Computed values

Within r2SCAN+rVV10, In5P3S3 in Pmm2 is found to have a cell volume per atom of 26 A^3/atom.
Ti3AlC4 in Pm-3m was studied in r2SCAN, where its cell volume per atom equals 10 A^3/atom.
NdScSb in I4/mmm was studied in r2SCAN, where its cell volume per atom equals 28 A^3/atom.
Ta4Mo3Fe in Pmmm was studied in r2SCAN, where its cell volume per atom equals 16 A^3/atom.
Sn4GeTe4Se in R3m was studied in r2SCAN+rVV10, where its cell volume per atom equals 30 A^3/atom.
Within r2SCAN, Zr6ZnTl in P4/mmm is found to have a cell volume per atom of 21 A^3/atom.
Co6GaSn in P4/mmm was studied in r2SCAN, where its cell volume per atom equals 12 A^3/atom.
Sc3Ni2In4 in P-6 was studied in r2SCAN, where its cell volume per atom equals 19 A^3/atom.
Y2Hf2O5Se2 in I4/mmm was studied in r2SCAN+rVV10, where its cell volume per atom equals 17 A^3/atom.
Within r2SCAN, Sr3Cu2Sc2O5S2 in I4/mmm is found to have a cell volume per atom of 15 A^3/atom. In experiments on Sr3Cu2Sc2O5S2 (I4/mmm), the volume is 15.42 Å³/atom (diffraction).
SrNi2As2 in I4/mmm was studied in PBEsol, where its cell volume per atom equals 17 A^3/atom.
SrSc4Pt5 in P4/mmm was studied in r2SCAN+rVV10, where its cell volume per atom equals 19 A^3/atom.
Within r2SCAN, Sr3Lu4O9 in R32 is found to have a cell volume per atom of 15 A^3/atom.
Lu4Mg3O9 in R32 was studied in r2SCAN, where its cell volume per atom equals 13 A^3/atom.
Within r2SCAN, ZrTi2Ni in Cmcm is found to have a cell volume per atom of 17 A^3/atom.
Pt3Al in Pm-3m was studied in r2SCAN, where its cell volume per atom equals 15 A^3/atom.
Within r2SCAN, MgTi4N5 in Immm is found to have a cell volume per atom of 10 A^3/atom.
Within r2SCAN, MnCoGa in P-3m1 is found to have a cell volume per atom of 13 A^3/atom.
Within r2SCAN, W5Si3-type pentavanadium trisilicide is found to have a cell volume per atom of 13 A^3/atom. Measurements on it find a volume of 13.21 Å³/atom (diffraction).
Within r2SCAN, ScNiP in Pnma is found to have a cell volume per atom of 14 A^3/atom.
chalcopyrite BeGeAs2 was studied in r2SCAN+rVV10, where its cell volume per atom equals 20 A^3/atom.
La2Ga6Al in P-3m1 was studied in r2SCAN, where its cell volume per atom equals 21 A^3/atom.
Y3TaN4 in Cmmm was studied in r2SCAN, where its cell volume per atom equals 13 A^3/atom.
BaCdO2 in Pnma was studied in r2SCAN+rVV10, where its cell volume per atom equals 17 A^3/atom. When BaCdO2 (Pnma) is measured, the volume is 16.86 Å³/atom (diffraction).